At the rev-vdW-DF2 level, elemental sulfur in P2_1/c (remark: doubtful) shows a hole eff. mass (directional harmonic avg.) of 1.547 mₑ. At the PBEsol+SOC level, LaIrBiO6 in P-31c shows a max. atomic spin moment m_s of 0.030 μ_B. Experimentally, CCl3F3Si (C2/m) has a volume of 21.24 Å³/atom (diffraction). At the rVV10 level, CCl3F3Si in C2/m shows an atomic volume of 20.2 A^3/atom. At the r²SCAN level, Hf2CN in C2/m (at 3 GPa) shows an atomic volume of 11.8 A^3/atom. At the r²SCAN level, Sr4AuZn3 in Pmm2 shows a density of states within about 0.2 eV of the Fermi energy of 0.744 states/eV per atom. According to PET-MAD-S 1.6 (machine-learned potential), SrCaCuP2 in Cmc2_1 has an arithmetic mean of the Voigt and Reuss shear moduli of 26.53 GPa, a Hill-averaged Young's modulus of 68.71 GPa, a ν_H of 0.295, an isotropic aggregate V_P of 4.945 km/s, a transverse acoustic velocity v_T in polycrystalline form of 2.667 km/s and a Debye temperature Θ_D from the average sound velocity of 313.7 K. At the AM05 level, 1T-palladium diselenide in P-3m1 shows a density of states within about 0.2 eV of the Fermi energy of 0.413 states/eV per atom and a mean Fermi speed of 5.967 10⁵ m/s. According to PET-OMat-S (machine-learned potential), Nb2MoNi in Fm-3m has an arithmetic mean of the Voigt and Reuss shear moduli of 50.25 GPa, a Hill-averaged Young's modulus of 138.1 GPa, a C11 of 224.3 GPa, a C12 of 162.1 GPa, a C44 of 69.33 GPa and a ν_H of 0.374. At the rev-vdW-DF2 level, lead(II) metasilicate in Pmmn shows an effective mass of electrons of 0.45 mₑ. Experimentally, FePt3 (Pm-3m) has a volume of 14.42 Å³/atom (diffraction). At the r²SCAN level, L12 FePt3 in Pm-3m (remark: not the ground state) shows an atomic volume of 14.7 A^3/atom. At the BEEF-vdW level, In2AlPAs2 in P-3m1 shows an atomic volume of 21.7 A^3/atom. At the MS-B86bl level, MnPbTeO6 in P312 (remark: not the ground state) shows a max. atomic spin moment m_s of 2.735 μ_B. Experimentally, Sb2O3 (phase not stated) at ambient pressure has a band gap of 4.2 eV. According to HSE06, antimony sesquioxide in P6_3mc (at 4 GPa) has a calculated bandgap energy of 1.52 eV. At the SevenNet-l3i5 (machine-learned potential) level, CrPt2Ag in P4/mmm shows an atomic volume of 15.6 A^3/atom. According to evGW0@PBEsol, Pb2Ga2O5 in Immm has a calculated minimum direct energy gap of 3.700 eV. According to SevenNet-l3i5 (machine-learned potential), AgCuSnTe3 in P2_1/m has a B_0 of 35 GPa.